[SG4] CaScCuSe3 (No. 11) (remark: doubtful: it includes the strain energy of another functional's geometry): ΔE_f = -1.42 eV per atom
[PBEsol] SrNiCu2 (No. 160): volume per atom = 18.5 Å^3/atom
[PET-MAD-S 1.6 (machine-learned potential)] LuScSe2 (P-3m1), 4 + 4 superlattice: compression modulus = 88 GPa
[TPSS] SrNiRuSi2 (No. 119): density of states within about 0.4 eV of the Fermi energy = 0.433 states/eV per atom
[revTPSS] YHf2N3 (P-3m1): density of states within about 0.4 eV of the Fermi energy = 0.250 states/eV per atom
[TM] CrV2C (No. 63) (remark: doubtful: it includes the strain energy of another functional's geometry): ΔE_f = -0.25 eV per atom
[HSE06] ordered CdSe0.5S0.5 (No. 156), 1 + 1 superlattice: calculated density = 5.119 g/cm³, mean nearest-neighbor separation = 2.580 Å, cell parameter a = 4.257 Å, cell length c = 6.942 Å, average nearest-neighbor distance around Se (CN = 4) = 2.642 Å, average nearest-neighbor distance around S (CN = 4) = 2.571 Å
[PBEsol] MgGeP2 (R3m): volume per atom = 22.4 Å^3/atom
[HSE06] chalcopyrite MgSiAs2 (I-42d): cell parameter a = 5.920 Å, cell length c = 10.69 Å, calculated density = 3.585 g/cm³, mean nearest-neighbor separation = 2.424 Å, average nearest-neighbor distance around As (CN = 4) = 2.490 Å [experimental value: a = 5.908, c = 10.6 Å]
[r2SCAN+rVV10] Ge2Po2TeS (No. 6), 1 + 1 superlattice: density of states within about 0.4 eV of the Fermi energy = 0.252 states/eV per atom
[PBEsol] Ta5VPdAu (No. 25), 3 + 3 superlattice: volume per atom = 16.6 Å^3/atom
[LDA] C15 ZrMn2 (No. 227): magnetic moment = 0.26 μB per atom
[r²SCAN] chalcopyrite ZnSiAs2: ΔE_f = -0.28 eV per atom [experimental value: formation enthalpy = -92.9 kJ/mol]
[LAK] CsPbAs (No. 160): m_h* (harmonic average over directions) = 0.423 m0
[HSE06] HfZrSi2Se8 (I-4): theoretical VBM–CBM gap = 0.50 eV
[r²SCAN] YNi2SiGe (No. 129), 1 + 1 superlattice: ΔE_f = -0.80 eV per atom
[LAK] SnPbBi2O4Cl2 (Amm2): electron effective mass = 0.40 m0
[HSE06] UPt4Sn (No. 216) (remark: doubtful: it includes the strain energy of another functional's geometry): ΔE_f = -0.75 eV per atom
[PBEsol] white tin (Sn): volume per atom = 26.9 Å^3/atom [experimental value: volume = 27.06 Å³/atom (298 K, diffraction)]
[PET-MAD-S 1.6 (machine-learned potential)] Hf2Cu2SnSiP2 (No. 115): volume per atom = 16.0 Å^3/atom
[mBEEF] Ti2Au (No. 139) (remark: doubtful: it includes the strain energy of another functional's geometry): ΔE_f = -0.46 eV per atom
[HSE06] In2Se2TeS (No. 12), 2 + 2 superlattice: theoretical VBM–CBM gap = 0.38 eV
[r²SCAN] TaAsP (No. 8): volume per atom = 17.0 Å^3/atom
[mBEEF] PdNiIn2Bi (No. 156): density of states within about 0.4 eV of the Fermi energy = 0.472 states/eV per atom
[MS0] ScHf2P (No. 63) (remark: doubtful: it includes the strain energy of another functional's geometry): ΔE_f = -0.75 eV per atom
[v2-sregTM] TaAgCu2 (No. 139): density of states within about 0.4 eV of the Fermi energy = 0.395 states/eV per atom
[LDA] ZrTaNbN (No. 99), 1 + 1 superlattice (remark: doubtful: it includes the strain energy of another functional's geometry): ΔE_f = -1.03 eV per atom
[HSE06] Zn2HfSnO6 (No. 146), 2 + 2 superlattice (remark: doubtful: two programs disagree under PBEsol): m_h* (harmonic average over directions) = 2.981 m0
[PBEsol] ErPS4 (No. 141): volume per atom = 22.6 Å^3/atom [experimental value: ErPS4 (I41/acd): volume = 22.22 Å³/atom (diffraction)]
[PET-OMat-S (machine-learned potential)] Hf3Nb3Sn2 (No. 148), 2 + 2 superlattice: ΔE_f = -0.20 eV per atom
[HSE06] Y2Ag2SiGe (No. 164), 2 + 2 superlattice: theoretical VBM–CBM gap = 0.00 eV
[PBEsol+DMFT] Zr2MnZn (No. 123): maximum PM-phase persistent d-shell moment = 0.333 μB, highest instantaneous on-site magnetic moment of the d electrons = 1.862 μB, quasiparticle mass enhancement 1/Z = 1.177